{"formula": "TiCrIr₆", "sg": "P4/mmm", "xc": "SevenNet-l3i5 (machine-learned potential)", "mean atomic volume [Å^3/atom]": 14.3}
{"formula": "C₁₀H₂₀N₆NiO₈S₂", "sg": "P1̄", "case": "pressure: 2 GPa", "xc": "HSE06+D3(BJ)", "remark": "doubtful: the cell isn't fully relaxed", "mean atomic volume [Å^3/atom]": 8.3, "experiment": "C10H20N6NiO8S2 (P-1) at ambient pressure: volume 9.36 Å³/atom (293 K, diffraction)"}
{"formula": "MoSbBi", "sg": "C2/m", "xc": "rev-vdW-DF2", "remark": "doubtful: it relaxed to a cell whose proportions differ from the given one's by over 8%", "mean atomic volume [Å^3/atom]": 25.1}
{"formula": "perovskite lanthanum titanium trioxide", "sg": "Pnma", "case": "+0.8% uniaxial deformation along [001]", "xc": "PET-OMAD-S (machine-learned potential)", "mean atomic volume [Å^3/atom]": 12.3, "experiment": "unstrained LaTiO3 (Pnma): volume 12.52 Å³/atom (diffraction)"}
{"formula": "SnSe", "sg": "I4/m", "case": "+1.6% biaxial strain in the (001) plane", "xc": "PET-OMat-S (machine-learned potential)", "mean atomic volume [Å^3/atom]": 36.8, "experiment": "unstrained SnSe (Fm-3m): volume 27.27 Å³/atom (diffraction)"}
{"formula": "Ga₅NAs₂Sb₂", "sg": "R3m", "xc": "r2SCAN", "mean atomic volume [Å^3/atom]": 22.8}
{"formula": "CaCu₂Si₂", "sg": "I4/mmm", "case": "pressure: 16 GPa", "xc": "MACE-MPA-0 (machine-learned potential)", "mean atomic volume [Å^3/atom]": 14.6, "experiment": "CaCu2Si2 (I4/mmm) at ambient pressure: volume 16.32 Å³/atom (diffraction)"}
{"formula": "Pb₃Cd₂Se₅", "sg": "R3̄m", "xc": "PBEsol", "mean atomic volume [Å^3/atom]": 25.8}